Calculated properties

| compound | space group | case | method | remark | result | measured |
|---|---|---|---|---|---|---|
| In$_3$Al$_2$P$_3$As$_2$ | Imm2 | +2% biaxial strain in the (001) plane | WC | - | average volume per atom 25.2 Å^3/atom | - |
| VAu$_2$ | Immm | - | vdW-DF-cx | not the ground state; doubtful: it relaxed to a cell whose proportions differ from the given one's by over 8% | average volume per atom 16.3 Å^3/atom | VAu2 (Cmcm): volume = 15.93 Å³/atom (diffraction) |
| Hf$_3$Au$_2$ | I4/mmm | - | PET-OMAD-S (machine-learned potential) | - | bulk modulus 126 GPa | - |
| InAl$_2$N$_3$ | I$\bar{4}$m2 | at 5 GPa | LDA | - | theoretical energy gap 1.84 eV | - |
| KCuF$_2$ | R$\bar{3}$m | - | r²SCAN | - | ΔE$_f$ -2.08 eV per atom | - |
| cadmium aluminum sulfide | I4/m | - | r²SCAN | - | ΔE$_f$ -1.10 eV per atom | - |
| BiAlF$_6$ | R$\bar{3}$ | at 12 GPa | vdW-DF3-opt2 | - | average volume per atom 11.3 Å^3/atom | - |
| LuCr$_2$Si$_2$ | I4/mmm | - | WC | - | theoretical energy gap 0.00 eV | - |
| Ta2RuCu | Cmmm | - | LDA (VWN)+SOC | - | theoretical energy gap 0.00 eV | - |
| LaMnSbO$_6$ | P312 | - | MACE-MPA-0 (machine-learned potential) | - | C$_{44}$ 54.39 GPa; isotropic Poisson ratio (VRH) 0.321; polycrystalline longitudinal elastic wave velocity v$_l$ 6.073 km s⁻¹; polycrystalline shear wave velocity 3.121 km s⁻¹; elastic Debye temperature θ$_D$ 437.4 K | - |
| ZrCuZn$_2$ | F$\bar{4}$3m | on the lattice of ZrAuZn2 | vdW-DF3-opt1 | - | theoretical energy gap 0.00 eV | - |
| Ga$_3$AlN$_4$ | R3m | -0.8% uniaxial strain along [11-20] | r²SCAN | - | average volume per atom 11.1 Å^3/atom | - |
| LaTlSe$_2$ | R$\bar{3}$m | - | GGA-PBEsol | - | elastic Debye temperature θ$_D$ 186.1 K | - |
| TaPtSe$_3$Te | Cm | -1.2% biaxial strain in the (100) plane | r2SCAN+D3(BJ) | - | energy relative to the unstrained structure 2.769 meV/atom; direction-averaged in-plane stress σ$_{ip}$ (positive for tension) -1.567 GPa | - |
| Pb2HfSe4 | I4/mmm | - | r²SCAN | - | lowest ω$_{opt}$(Γ) (< 0 if imaginary) -79.70 1/cm | - |
| Ga$_3$AlNAs$_3$ | Amm2 | - | HSE06 | - | theoretical energy gap 0.00 eV | - |